Computed values

B3LYP gives Ca₂AuSb (Fm3̄m) a calculated VBM–CBM gap of 0.92 eV. TASK gives In₃Ga₃AlAs₇ (R3m) a calculated lowest direct band-gap energy E_dir of 0.776 eV. WC gives TaRhCoCu (F4̄3m) a density of states within about 0.2 eV of the Fermi energy of 0.301 states/eV per atom and an average Fermi velocity of 4.114 10⁵ m/s. HSE06 predicts that Pb₂P₂Te₅ (P3̄m1) has a calculated lowest direct band-gap energy E_dir of 0.675 eV. rVV10 gives H3SBr (R3m) (+3% uniaxial strain along [1-100]) a strain energy of 0.910 meV/atom and a uniaxial stress σ (positive in tension) of 0.694 GPa. As measured, unstrained SrC2 (I4/mmm) has a volume of 19.09 Å³/atom (diffraction). HSE06 predicts that strontium carbide-I ((001) biaxial strain, ε = -3%) has an atomic volume of 18.1 Å³ per atom. PET-OMAD-S (machine-learned potential) predicts that InGaB₂N₄ (I4̄2m) has an E_form of -0.35 eV/atom. PBEsol gives PtCdAg₂ (P6̄m2) a second-order elastic constant C13 of 93.50 GPa, a second-order elastic constant C33 of 205.4 GPa, a second-order elastic constant C44 of 29.53 GPa, an orientationally averaged unscreened plasma frequency of 6.777 eV, an intraband plasma frequency ωp (E ∥ ab) of 7.351 eV and an unscreened plasma frequency along c of 5.453 eV. SCAN gives Sc₃RuCu₂ (P4/mmm) a density of states within about 0.2 eV of the Fermi energy of 0.603 states/eV per atom. PET-OMat-S (machine-learned potential) predicts that ScNb₂Al (P4/mmm) has an E_form of -0.15 eV/atom. evGW0@r2SCAN predicts that Al₃PAsSb (C222) (under uniaxial strain of -3% in the [010] direction, other dimensions fixed) has a calculated VBM–CBM gap of 1.55 eV. LDA predicts that PoTeSe4 (P2/m) (remark: without LO-TO splitting) has a top zone-centre optical mode of 210 cm-1. r2SCAN gives Na2MoO2Se2 (C2/c) an isotropic shear modulus μ (Hill approximation) of 7.26 GPa, a modulus of elasticity (Hill average) of 18.72 GPa, a VRH Poisson's ratio of 0.290, a longitudinal wave speed cL in a polycrystal of 2.671 km s⁻¹ and a transverse elastic wave velocity in the polycrystal of 1.454 km s⁻¹. r2SCAN gives LiSr₂CuSb₂ (P6̄m2) a ρ of 5.011 g/cm³, an average distance from each atom to its closest neighbor of 2.930 angstrom, an a of 4.630 angstrom, a lattice parameter c of 8.734 angstrom and a mean distance d_avg of the 3 nearest atoms from the Sb site of 2.673 angstrom. HISS gives Ir₅Al₄Ge (P4/mmm) ([110] axis strained uniaxially by -1%) a density of states within about 0.2 eV of the Fermi energy of 0.172 states/eV per atom and a uniaxial stress σ (positive in tension) of -3.257 GPa. MACE-MPA-0 (machine-learned potential) gives Nb₂Ru (P3̄m1) an atomic volume of 16.6 Å³ per atom.